First-principles data

Formula & Space group & Case & Theory & Remark & Result & expt. \\
\hline
Sr2Fe2OS2Cl2 & No. 139 & uniaxial strain ∥ [001]: +2% & r2SCAN & - & average transverse strain -0.312 % & - \\
zirconium(IV) sulfide (ZrS2) & No. 12 & - & r2SCAN & - & modulus of rigidity (Hill average) 32.25 GPa; VRH Young's modulus 79.95 GPa; Hill-averaged Poisson ratio 0.239; longitudinal wave velocity of the polycrystalline aggregate 5.037 km s⁻¹; vt (polycrystal) 2.948 km s⁻¹ & - \\
Ti3Ge2Si4 & C222 & - & PBEsol & - & DOS within ~0.2 eV of EF 0.426 states/eV per atom; modulus of rigidity (Hill average) 116.4 GPa; VRH Young's modulus 275.5 GPa; Hill-averaged Poisson ratio 0.183; longitudinal wave velocity of the polycrystalline aggregate 7.634 km s⁻¹; vt (polycrystal) 4.753 km s⁻¹ & - \\
δ-AuSn & No. 194 & uniaxial strain ∥ [1-100]: +1% & PBEsol & - & average volume per atom 22.6 A^3/atom & unstrained AuSn (P63/mmc): volume 22.35 Å³/atom (diffraction) \\
TaCr2N & No. 65 & - & r2SCAN & - & average volume per atom 11.6 A^3/atom & - \\
SrScF5 & No. 2 & - & PBEsol & - & D_calc 3.571 g/cm3; mean NN distance 2.107 angstrom; a 3.335 angstrom; b-axis lattice constant 4.474 angstrom; c 7.548 angstrom; Sc-site bond length averaged over the 4 nearest neighbours 2.021 angstrom & - \\
WZrS2Se2 & No. 156 & (0001) in-plane biaxial strain of -0.8% & rVV10 & - & lowest zone-centre optic mode frequency (negative when imaginary) 19.66 cm^-1 & - \\
CsRb2TlCl6 & R3 & - & HSE06 & - & elastic stiffness c33 14.24 GPa; elastic stiffness c44 6.02 GPa; Hill-averaged Poisson ratio 0.346; longitudinal wave velocity of the polycrystalline aggregate 2.508 km s⁻¹; vt (polycrystal) 1.218 km s⁻¹; elastic Debye temperature θD 121.1 K & - \\
HfTi2O6 & No. 162 & - & TASK & - & theoretical VBM–CBM gap 3.57 eV & - \\
BeZn3Se2Te2 & No. 25 & P = 1.5 GPa & r2SCAN & - & average volume per atom 23.5 A^3/atom & - \\
Hf3ZrN2 & No. 38 & - & r2SCAN+D3(BJ) & - & DOS within ~0.2 eV of EF 0.386 states/eV per atom & - \\
Ca2GdO3 & No. 164 & - & HSE06 & not the ground state & average volume per atom 14.0 A^3/atom & - \\
Ga2SeTe2 & No. 9 & (010) in-plane biaxial strain of -0.5% & r2SCAN & - & lowest zone-centre optic mode frequency (negative when imaginary) 42.05 cm^-1; average ε∞ 8.016; zero-frequency electronic refractive index (directional average) 2.831 & - \\
K2SeI4 & I4/mmm & - & LAK & - & E_f -1.08 eV per atom & - \\
N2H8AtCl & No. 216 & P = 3 GPa & PBEsol & - & static dielectric constant κ 7.9 & - \\
HfZrTiTeO5 & P1 & - & rVV10 & without LO-TO splitting & ω_max(Γ) 625 cm^-1 & - \\
Ti4WPd3 & P4/mmm & - & HISS & - & average volume per atom 15.6 A^3/atom & - \\
Sr4BaS5 & No. 139 & cell parameters taken from Sr4PbS5 & DD-RSH-CAM & - & theoretical minimum direct energy gap 3.963 eV & - \\
SrPt4Ag & F-43m & - & MS-B86bl & - & DOS within ~0.2 eV of EF 0.550 states/eV per atom & - \\
zinc indium selenide (ZnIn2Se4) & No. 111 & - & LDA & - & bulk modulus B 48 GPa & - \\
MgZn4S5 & No. 82 & - & B3PW91 & - & theoretical VBM–CBM gap 3.88 eV & - \\
Ta2RhCu & No. 123 & - & LDA & - & average volume per atom 14.6 A^3/atom & - \\
Co2Fe7 & P-31m & - & PBEsol & - & DOS within ~0.2 eV of EF 1.567 states/eV per atom & - \\
ZnCdGa4O8 & No. 12 & - & PBEsol & - & lowest zone-centre optic mode frequency (negative when imaginary) 73.56 cm^-1 & - \\
ZrTiClF5 & No. 107 & - & r2SCAN & not the ground state & E_f -3.39 eV per atom & - \\
LiRbTe & F-43m & - & r2SCAN & - & CBM effective mass 0.30 mₑ & - \\
PbSc2SnO6 & No. 146 & - & PBEsol & - & bulk modulus B 146 GPa & - \\
TiVN & No. 156 & - & SOGGA & - & E_f -1.28 eV per atom & - \\
TiTaNi2Al4 & No. 25 & -3% axial strain along [001] at fixed cross-section & EAM (force field) & doubtful: it relaxed to a cell whose proportions differ from the given one's by over 8% & E_strain 4.259 meV/atom; uniaxial stress (+ tensile, − compressive) -3.286 GPa & - \\
Sr2Al2O5 & No. 12 & - & MACE-MPA-0 (machine-learned potential) & - & bulk modulus B 105 GPa & - \\
TiSiC2 & No. 115 & P = 1.5 GPa & r2SCAN & - & a 3.182 angstrom; c 4.608 angstrom; D_calc 3.559 g/cm3; mean NN distance 1.937 angstrom; smallest first-neighbour distance of carbon 1.908 angstrom; longest C–X distance (X = first-shell neighbor) 2.024 angstrom & - \\
PtV2S4Se2 & No. 12 & - & vdW-DF-C09 & - & average volume per atom 17.7 A^3/atom & - \\